First-principles data

With PBEsol, we obtain for BaScCu2Si2 (P-3m1) a volume of 19.4 A^3/atom.
With GFN1-xTB (tight binding), we obtain for NiAs-type aluminium arsenide (-2.4% biaxial strain in the (0001) plane) (remark: doubtful: it relaxed to a cell whose proportions differ from the given one's by over 8%) a volume of 16.3 A^3/atom. In experiments on unstrained AlAs (F-43m), the volume is 22.67 Å³/atom (diffraction).
Calculations on MnCoNi2Te8 (C2/m) with r2SCAN+rVV10 (remark: not the ground state) yield a volume of 23.6 A^3/atom.
With optPBE-vdW, we obtain for ZrVMo (P3m1) a volume of 17.2 A^3/atom.
Calculations on In4GaPAs4 (R3m) with r2SCAN yield a volume of 26.8 A^3/atom.
Calculations on C15 NbCr2 (+0.5% biaxial strain in the (001) plane) with HSE06 yield a volume of 13.5 A^3/atom. Experiment gives unstrained NbCr2 (Fd-3m) a volume of 14.13 Å³/atom (diffraction).
Calculations on Mo2P3 (P-6m2) with PBEsol yield a volume of 15.2 A^3/atom.
With PBEsol+U, we obtain for SnCd2Zn2Te5 (R3m) a volume of 33.2 A^3/atom.
With r2SCAN, we obtain for BaSrMn2Sn2Sb2 (Amm2) a volume of 29.5 A^3/atom.
Calculations on IrSiS (P2_1/c) with r2SCAN yield a volume of 15.9 A^3/atom.
Calculations on NaLaSe2 (P-3m1) with PET-OMAD-S (machine-learned potential) yield a volume of 28.5 A^3/atom.
Calculations on Ti2ZrZn (P4mm) with r2SCAN+SOC yield a volume of 17.9 A^3/atom.
With MEAM (force field), we obtain for VPt (P4/mmm) (-1% biaxial strain in the (001) plane) a volume of 13.8 A^3/atom. As measured, unstrained VPt (P4/mmm) has a volume of 14.08 Å³/atom (diffraction).
Calculations on La2InGa3Al4 (Amm2) (-1.6% uniaxial strain along [001]) with HSE12s yield a volume of 21.3 A^3/atom.
With OFR2, we obtain for CuAu-ordered copper thiogallate (P-4m2) a volume of 18.3 A^3/atom. When CuGaS2 (I-42d) is measured, the volume is 18.75 Å³/atom (diffraction).
With PBEsol, we obtain for rock-salt ScP (Fm-3m) a volume of 18.1 A^3/atom. In the lab, it shows a volume of 18.74 Å³/atom (diffraction).